compound & symmetry & system & functional & remark & result & experiment \\
\hline
Pd2Te2SeS(100) surface & P2_1 & 12.2 Å film & LDA & doubtful: it includes the strain energy of another functional's geometry & E_surf 0.5 J m⁻² & - \\
Th2S3-type dititanium trioxide & - & - & r2SCAN & - & lattice parameter a 7.814 Å; b-axis length 2.832 Å; c lattice constant 8.133 Å & a = 7.825, b = 2.851, c = 8.097 Å (powder, X-ray diffraction, on the paper's own axes) \\
Nb2CuCS2 & P3m1 & - & HISS & - & electronic density of states near the Fermi level (within about 0.4 eV) 0.191 states/eV per atom & - \\
KCuF3 (potassium trifluorocuprate(II)) & Pm-3m & neutral fluorine vacancy defect, 40-atom cell & rev-vdW-DF2 & - & electronic density of states near the Fermi level (within about 0.4 eV) 0.326 states/eV per atom & - \\